* ordered In0.25Al0.75Sb (P-43m, #215), P = 3 GPa: DD-PBE0 computed smallest direct gap 1.280 eV
* CdAl2Te4 (cadmium aluminum telluride) (P-42m, #111): DFT-PBEsol static permittivity 11
* Ta-Ni-Al compound TaNiAl (P-6m2, #187), fixed TaNiGa cell: DFT-r2SCAN mean distance to the nearest neighbour 2.516 Å, mean distance from the Al site to its 3 nearest neighbours 2.383 Å
* AcLuTe3 (actinium lutetium telluride) (Cmcm, #63): DFT-HSE06 computed smallest direct gap 1.333 eV
* Cd3SSe2 (Cc): rVV10 computed band gap 0.4 eV
* CaAu4Sb2 (calcium gold antimonide) (R-3m, #166): DFT-r2SCAN lowest optical phonon at the zone centre (negative if imaginary) -47.77 cm⁻¹
* GaAl6P4As3 (R3m, #160): N12-SX computed smallest direct gap 2.645 eV
* Ta4Ti2C3 (tantalum titanium carbide) (P31m, #157): PBEsol+DMFT computed band gap 0.0 eV
* Pt3SeS5 (R3, #146): HSE06+D3(BJ) (remark: doubtful: it relaxed to a cell whose proportions differ from the given one's by over 8%) volume 17 Å³ per atom
* In2Al2PSb3 (Pmm2, #25): MS1 energy of formation -0.2 eV per atom
* AsOF (Pna21, #33), uniaxial strain ∥ [001]: +3%, transverse dimensions constant: DFT (LDA) (remark: doubtful: it relaxed to a cell whose proportions differ from the given one's by over 8%) uniaxial stress, positive in tension 0.730 GPa
* TiMoSe2Te2 (P-6m2, #187): EV93 density of states within about 0.2 eV of the Fermi level 0.375 states/eV per atom
* Mn-Fe-Ga compound Mn2FeGa (F-43m, #216), (001) biaxial strain, ε = -3%: PBEsol+SOC density of states within about 0.2 eV of the Fermi level 1.459 states/eV per atom, largest spin moment on one atom 1.818 μB, largest orbital moment on one atom, in size 0.065 μB
* HgTl2PbBr4 (mercury thallium lead bromide) (C2/m, #12), (010) biaxial strain, ε = -0.75%: DFT-HSE06 computed band gap 2.4 eV
* LiSc2O3H (Immm, #71): DFT-PBEsol bulk modulus 168 GPa
* NaCa2InBr6 (sodium calcium indium bromide) (R3, #146): DFT-HSE06 energy of formation -1.9 eV per atom
* D1a MoNi4, (001) biaxial strain, ε = -3%: SevenNet-0 (machine-learned potential) (remark: without LO-TO splitting) top optical phonon 266 cm⁻¹
* HgZn3SeTe3 (Pmm2): SevenNet-l3i5 (machine-learned potential) lowest optical phonon at the zone centre (negative if imaginary) 26.49 cm⁻¹
* Mg-Pt-Ag compound Mg2PtAg (P4/mmm, #123): DFT-PBEsol elastic constant C13 87.30 GPa, elastic constant C33 95.41 GPa, elastic constant C44 66.12 GPa, Drude plasma energy (mean over directions) 7.139 eV, Drude plasma energy (in the basal plane) 6.754 eV, Drude plasma energy (along c) 7.853 eV
* MgPbSn2Te4 (magnesium lead tin telluride) (P2/m, #10), (001) biaxial strain, ε = +3%: DFT-r2SCAN energy relative to the unstrained cell 11.48 meV/atom, mean in-plane stress, positive in tension 1.878 GPa
* 8H-SiC (P63mc): r²SCAN+D4 volume 10 Å³ per atom [experiment: volume 10.34 Å³/atom (8-layer polytype, diffraction)]
* ordered Ba0.8Ca0.2Te (I4/mmm, #139), (110) biaxial strain, ε = +2.4%: PET-OMat-S (machine-learned potential) (remark: without LO-TO splitting) top optical phonon 143 cm⁻¹
* Zr-Ni-Cu compound Zr4NiCu3 (P4/mmm, #123): PET-OMat-S (machine-learned potential) energy of formation -0.2 eV per atom
* Mo-Rh-Al compound MoRh2Al (I4/mmm, #139): optPBE-vdW Drude plasma energy (along c) 3.852 eV, resistivity times mean free path, ρλ (mean over directions) 9.912 10⁻¹⁶ Ω m², resistivity times mean free path, ρλ (in the basal plane) 8.897 10⁻¹⁶ Ω m², resistivity times mean free path, ρλ (along c) 12.84 10⁻¹⁶ Ω m²
* Zr-W-Pt compound Zr6WPt (I4/mmm, #139), -1.6% strain applied along the [110] axis: DFT-r2SCAN density of states within about 0.2 eV of the Fermi level 1.027 states/eV per atom, energy relative to the unstrained cell 2.416 meV/atom, uniaxial stress, positive in tension -2.347 GPa
* Sr2ZnO2ClBr (I4mm): MACE-MPA-0 (machine-learned potential) volume 20 Å³ per atom
* Pb3CdTe4 (lead cadmium telluride) (Pmmm, #47), (001) biaxial strain, ε = -2%: DFT-PBEsol mean in-plane stress, positive in tension -1.876 GPa
* VW2C2N (Amm2), on the lattice of NbW2C2N: SOGGA density of states within about 0.2 eV of the Fermi level 0.144 states/eV per atom
* Ca2Pd3Si (R-3m), +2% biaxial strain in the (11-20) plane, other dimensions held: DFT-r2SCAN density of states within about 0.2 eV of the Fermi level 0.277 states/eV per atom, energy relative to the unstrained cell 10.79 meV/atom, mean in-plane stress, positive in tension 4.468 GPa
* LiHfIrGe (F-43m): DD-r²SCANH computed band gap 1.8 eV
* Ni-Pd-Pt compound Ni4PdPt3 (I4/mmm, #139): DFT-PBEsol net moment 0.5 μB per atom
* Rb3K3OSe2 (Fmm2, #42): SevenNet-0 (machine-learned potential) lowest optical phonon at the zone centre (negative if imaginary) -36.82 cm⁻¹